Calculated properties

compound & space group & experiment & method & result \\
\hline
Rb3Fe5O9 & P-3m1, No. 164 & - & r2SCAN+U & theoretical minimum direct band gap 2.10 eV \\
ScBeSi & P-6m2 & - & r2SCAN & theoretical band gap 0.00 eV \\
boron trifluoride (BF3) & P6_3/m, No. 176 & BF3 (P-1): volume 14.54 Å³/atom (diffraction) & r2SCAN+D4 & V/N 12.5 A^3/atom \\
NaCuSc2S4 & Cmcm, No. 63 & - & r2SCAN+rVV10 & formation enthalpy -1.75 eV per atom \\
vanadium monoxide (VO) & Amm2, No. 38 & VO (Fm-3m): formation enthalpy -431 kJ/mol (298 K) & r2SCAN+U+rVV10 & formation enthalpy -2.11 eV per atom \\
YPt2Ga2 & I4/mmm & - & r2SCAN & D_calc 11.42 g cm⁻³; E_coh per atom 5.20 eV per atom; total density of states (TDOS) at E_F 0.44 per eV per atom \\
sulfur tetrachloride (SCl4) & R3m, No. 160 & - & r2SCAN+D4 & formation enthalpy -0.27 eV per atom \\
dicalcium ferrite (Ca2Fe2O5) & Ima2, No. 46 & Ca2Fe2O5 (Pnma): ordered moment 4.5 μB (for Fe, 4.2 K) & r2SCAN+U & maximum magnetic moment on an individual atom 3.87 Bohr magnetons; magnetization 0.00 T; FM stabilisation energy against the most favourable competing order -240 meV per magnetic atom \\
TaV2B2 & Pmc2_1, No. 26 & - & r2SCAN & D_calc 9.40 g cm⁻³; decomposition energy (negative if stable) 37 meV per atom; E_coh per atom 6.71 eV per atom; total density of states (TDOS) at E_F 0.31 per eV per atom \\
Ti4SiTe2 & I4/mcm, No. 140 & - & PBE & net magnetic moment μ 0.00 μB per atom \\
Rb5AgO2(CO3) & Pmm2, No. 25 & - & r2SCAN & V/N 24.5 A^3/atom \\
CdZn(OH)4 & P21 & - & HSE06 & theoretical minimum direct band gap 3.73 eV \\
Ti7Fe9Al2 & P-3m1, No. 164 & - & r2SCAN & formation enthalpy -0.25 eV per atom \\
TlGeI3 & R3m & - & r2SCAN & net magnetic moment μ 0.00 μB per atom \\
KSi2N3 & P21/c & - & r2SCAN+rVV10 & theoretical band gap 3.65 eV \\
Na2Mg2BiSb & P4mm & - & rev-vdW-DF2 & V/N 28.1 A^3/atom \\